First-principles data

With SevenNet-l3i5 (machine-learned potential), we obtain for BaVCoP2 (barium vanadium cobalt phosphide) (I-4m2, #119) (under 1.5 GPa) a cell volume per atom of 19 Å³/atom.
With TPSS, we obtain for SrMoFeP2 (strontium molybdenum iron phosphide) (I-4m2, #119) a cell volume per atom of 19 Å³/atom.
Calculations on intermetallic W6CoMn2Ni3 (P4mm, #99) with DFT-PBEsol yield a cell volume per atom of 13 Å³/atom.
Calculations on LaY2ScP4 (lanthanum yttrium scandium phosphide) (Imma, #74) (biaxial ε∥ = -1.5%, (001) plane) with DFT-r2SCAN yield a cell volume per atom of 23 Å³/atom.
With DFT-r2SCAN, we obtain for intermetallic LaIrIn2 (Cmcm, #63) a cell volume per atom of 24 Å³/atom.
With revTPSS, we obtain for Y2CdS4 thiospinel a cell volume per atom of 26 Å³/atom.
Calculations on Cu4Al4Se7S (Imm2) with DFT-r2SCAN yield a cell volume per atom of 21 Å³/atom.
Calculations on W3S2Te4 (P3m1, #156) with rev-vdW-DF2 yield a cell volume per atom of 23 Å³/atom.
With SevenNet-0 (machine-learned potential), we obtain for ordered Al0.25Ga0.75P0.5As0.5 (Cm, #8) (under 2 GPa) a cell volume per atom of 22 Å³/atom.
Calculations on HfTi3Sn2 (P-3m1) (P-3m1 order with 43% unlike pairs) with PET-MAD-S 1.6 (machine-learned potential) yield a cell volume per atom of 19 Å³/atom.
With DFT (LDA), we obtain for Ca3CuN2O (P4/mmm, #123) (ε_[001] = +3%, uniaxial) a cell volume per atom of 14 Å³/atom.
With EAM (force field), we obtain for Ti3Pd5 (P4/mmm) (+1.2% uniaxial strain along [100]) a cell volume per atom of 16 Å³/atom.
When unstrained PbO2 (Pbcn) is measured, the volume is 13.49 Å³/atom (diffraction). With MACE-MPA-0 (machine-learned potential), we obtain for scrutinyite (lead(IV) oxide) (ε_[100] = -2.4%, uniaxial) a cell volume per atom of 14 Å³/atom.
With DFT (LDA), we obtain for MgCo2Pb (P4/mmm) a cell volume per atom of 14 Å³/atom.
As measured, unstrained NiTiO3 (R-3) has a volume of 10.11 Å³/atom (diffraction). With DFT-r2SCAN, we obtain for ilmenite-type nickel titanium oxide (ε_[0001] = -2%, uniaxial) a cell volume per atom of 10 Å³/atom.
With DFT-r2SCAN, we obtain for intermetallic Ni2CuAl4 (R3m, #160) a cell volume per atom of 13 Å³/atom.
With r²SCAN+rVV10, we obtain for CsNaTa2O6 (Amm2) a cell volume per atom of 13 Å³/atom.
With r²SCAN+D3(BJ), we obtain for C16H12N8Se2 (P-1, #2) (under 4.5 GPa) a cell volume per atom of 9 Å³/atom.
In the lab, unstrained LuVO4 (I41/amd) shows a volume of 12.80 Å³/atom (298 K, diffraction). Calculations on scheelite lutetium orthovanadate (biaxial ε∥ = +1.6%, (001) plane) with DFT-HSE06 yield a cell volume per atom of 12 Å³/atom.
With PET-OMat-S (machine-learned potential), we obtain for Sr2LiPd4Sb3 (P-4m2) a cell volume per atom of 23 Å³/atom.
Calculations on TaMo2Si2C5 (P3m1, #156) with DFT-PBEsol yield a cell volume per atom of 12 Å³/atom.
With DFT-PBEsol, we obtain for Y3GaO6 (yttrium gallium oxide) (Cmc2_1, #36) a cell volume per atom of 13 Å³/atom.
Calculations on Sc4C2SbAs (P-6m2, #187) (biaxial ε∥ = +1%, (11-20) plane) with PET-MAD-S 1.6 (machine-learned potential) yield a cell volume per atom of 17 Å³/atom.
Calculations on WNi2 (Cmcm) (-1% biaxial strain in the (001) plane) with DFT-r2SCAN yield a cell volume per atom of 12 Å³/atom.